Q: What does r2SCAN+U give for rhombohedral Mn2 Ni1 O6 Zn1 (R3)?
A: The modulus of rigidity (G) is 88 GPa and the Young modulus is 230 GPa.

Q: What does AMSET without the carriers' screening of phonons (r2SCAN's bands fitted to HSE06's, with spin-orbit coupling) give for orthorhombic Ba1 Cu2 O4 (Cmmm) (temperature: 900, bands: hse06, carriers: electrons, doping: 19)?
A: The AMSET thermopower at n = 10¹⁹ cm⁻³ and T = 900 K is -523 μV/K, the peak n-type thermoelectric power factor S²σ at 900 K from AMSET is 4.7 μW/(cm K²), the AMSET-calculated best-axis power factor (PF) at 900 K, maximized over electron concentration is 9.9 μW/(cm K²), the AMSET peak σS² along the most favourable axis divided by σS² along the least favourable axis at equal n-type doping and 900 K is 63.4 and the peak dimensionless figure of merit for electron carriers at 900 K with an assumed phonon thermal conductivity κ_ph is 0.36.

Task: estimate the r²SCAN result for orthorhombic Bi2O2S (bismuth oxysulfide) (Pnnm).
Answer: ΔE_f -1.04 eV atom⁻¹

Task: estimate the Boltzmann equation in r2SCAN result for hexagonal Ir1 K1 O2 (P6_3/mmc) (temperature: 300).
Answer: average lattice thermal conductivity at room temperature from the Boltzmann transport equation with r2SCAN 45.86 W/(m·K), lattice thermal conductivity along the least conductive direction at room temperature (r2SCAN) 5.78 W/(m·K), κ_ph anisotropy (most conductive over least conductive direction) at room temperature in r2SCAN 11.4, mode-averaged phonon linewidth normalized by frequency at room temperature with the r2SCAN meta-GGA 0.5 % and relative coherence contribution to the lattice thermal conductivity at room temperature (BTE, r2SCAN) 0.28 %

Task: estimate the HSE result for SrSn3O4 (P-62c).
Answer: calculated E_g^dir 2.39 eV, ρ_calc 5.78 g/cc and energy relative to competing phases 81 meV atom⁻¹

Task: estimate the r2SCAN+rVV10 result for the (111) surface of BaSrPH (P21/c).
Answer: γ_surf 0.64 J/m²

Task: estimate the r²SCAN result for tetragonal Ge1 O4 Sn3 (P4mm).
Answer: magnetic moment 0.00 μ_B/atom

Q: What does r²SCAN give for cubic Cr2 Ga3 O12 Y3 (Ia-3d) (remark: the magnetic order is undecided)?
A: The magnetic moment is 0.00 μ_B/atom.

In experiments on MnO2 (P42/mnm), the volume is 9.21 Å³/atom (diffraction).
Q: What does r²SCAN give for beta-manganese dioxide (P4_2/mnm)?
A: The cell volume per atom is 9.2 Å³ per atom.

In the lab, TiO2 (anatase, I41/amd) shows a band gap of 3.2 eV.
Task: estimate the r2SCANh result for baddeleyite-type titanium dioxide.
Answer: calculated E_gap 3.59 eV

In experiments on GaP (phase not stated), the smallest direct gap is 2.76 eV (first direct optical transition) and the band gap is 2.26 eV (near room temperature).
Q: What does HSE give for rhombohedral GaP (gallium phosphide) (R3m)?
A: The calculated E_g^dir is 2.46 eV and the calculated SOC-corrected band gap is 2.14 eV.

Task: estimate the time-dependent r2SCAN result for fluorite-type CoSi2 (Fm-3m).
Answer: energy loss at the strongest EEL peak by time-dependent density functional theory 20.8 eV